Crystal & Symmetry & Case & Method & Remark & Result & experiment \\
\hline
LaYIrI & P-3m1 & - & PBEsol & - & resistivity at 300 K of a square wire 8 nm wide 78.7 μΩ cm & - \\
AgCdScI$_{6}$ & P312, No. 149 & - & r2SCAN+rVV10 & - & hole mass in the heaviest direction 1.31 mₑ; holes' distance to the next band at their edge 0.51 eV; electrons' least distance to the next band, among the states near their edge 0.21 eV; holes' least distance to the next band, among the states near their edge 0.00 eV; greatest mass of either carrier in any direction 23.47 mₑ; greater of the two carriers' density-of-states masses 5.52 mₑ & - \\
LaBiO2Se & I4mm & no spin & r2SCAN & - & volume 19.6 Å³/atom & - \\
sodium trichloride (NaCl$_{3}$) & R-3m, No. 166 & - & r2SCAN, of the electrons alone, at long wavelengths & - & refractive index 1.759; birefringence 0.826 & - \\
LiSbTe$_{2}$ & R-3m, No. 166 & gap: HSE06, wavelength: 589, thickness: 500 & r2SCAN+rVV10 with independent particles and HSE06's gap, where absorption reaches 1 per μm & by direct transitions alone, 0.27 eV above the indirect gap & photon energy at which absorption reaches 1 per μm 1.39 eV & - \\
RbNaPb$_{2}$Te$_{3}$ & R3m, No. 160 & - & r2SCAN & - & net magnetic moment 0.00 μB/atom & - \\
Mg$_{3}$PbSe & P-4m2, No. 115 & - & r2SCAN+rVV10 & - & density 4.47 g/cm³; energy above competing phases 230 meV/atom; cohesive energy 2.70 eV/atom; states at Fermi level 0.19 per eV per atom & - \\
K$_{3}$BaSbTe & P-6m2, No. 187 & - & r2SCAN+rVV10 & - & formation energy -1.09 eV/atom & - \\
Ca$_{3}$PdS$_{4}$ & C2/m, No. 12 & - & r2SCAN+rVV10 & - & formation energy -1.86 eV/atom & - \\
TaNb$_{6}$Bi & Pm-3, No. 200 & - & r2SCAN & - & net magnetic moment 0.00 μB/atom & - \\
SrPb$_{2}$Sn & P3m1, No. 156 & - & r2SCAN & - & formation energy -0.43 eV/atom & - \\
Cs4MnZr2Cl12 & P3m1 & - & r2SCAN+rVV10 & the magnetic order is undecided & net magnetic moment 0.00 μB/atom & - \\
KZn4As3 & R-3m & - & r2SCAN & - & volume 21.8 Å³/atom & - \\
PtO2 & C2/m & - & r2SCAN & - & volume 11.1 Å³/atom & - \\
AsPO$_{4}$ & Cc, No. 9 & - & HSE06 & - & volume 13.5 Å³/atom & AsPO4 (Pnma): volume 12.71 Å³/atom (diffraction) \\
SrCa7Pd2 & Fm-3m & - & r2SCAN, from the optical spectrum & - & plasma energy of the free electrons 3.30 eV & - \\